DFT results

trigonal CsRbLiRhBr<sub>6</sub> in P3m1, +3% biaxial strain in the (11-20) plane, other dimensions held | mBEEF | calculated bandgap energy: 2.17 eV
calcite-type ZnCO<sub>3</sub> | HSE06 | calculated bandgap energy: 5.83 eV
cubic Ca<sub>3</sub>MgTe<sub>4</sub> in Pm-3m | B1WC | calculated bandgap energy: 1.07 eV
cubic double perovskite Sr<sub>2</sub>AlTaO<sub>6</sub>, at 4 GPa | LMBJ | calculated bandgap energy: 5.11 eV
tetragonal MgMnCo<sub>2</sub> in P4/mmm, -2.25% biaxial strain in the (001) plane | HSE06 (remark: doubtful: it relaxed to a cell whose proportions differ from the given one's by over 8%) | calculated bandgap energy: 0.00 eV
beta-Si<sub>3</sub>N<sub>4</sub> in P6<sub>3</sub>/m, +1.5% biaxial strain in the (0001) plane | r²SCAN | calculated bandgap energy: 5.04 eV [measured: unstrained Si3N4 (Fd-3m): band gap 5.05 eV]
orthorhombic AgZrTa in Cmme | HSE06 | calculated bandgap energy: 0.00 eV
tetragonal MnBeZn<sub>2</sub>O<sub>4</sub> in I-42m, -2.4% uniaxial strain along [110] | CAM-B3LYP | calculated bandgap energy: 5.50 eV
orthorhombic TiSiO<sub>4</sub> in Pnc2 | GGA-PBEsol | calculated bandgap energy: 2.30 eV
tetragonal CSi<sub>2</sub> in I4<sub>1</sub>/amd | HSE12s | calculated bandgap energy: 0.00 eV
triclinic Ag<sub>2</sub>InGaBr<sub>4</sub>I<sub>4</sub> in P1 | HSE06 | calculated bandgap energy: 3.33 eV
orthorhombic In<sub>2</sub>Ga<sub>2</sub>AsSb<sub>3</sub> in Pmm2 | HSE12s+SOC (remark: doubtful: so small a gap may close between the k-points) | calculated bandgap energy: 0.08 eV
orthorhombic CsPbBr<sub>3</sub> in Pnma, +1.6% uniaxial strain along [010] | HSE06 | calculated bandgap energy: 3.63 eV
Cr5Cu in P2/m | HSE12 | calculated bandgap energy: 0.00 eV
SnPtS3Te in P3m1 | r²SCAN+D3(BJ) | calculated bandgap energy: 0.17 eV
cubic CaAu<sub>2</sub>In in Fm-3m | TPSS | calculated bandgap energy: 0.00 eV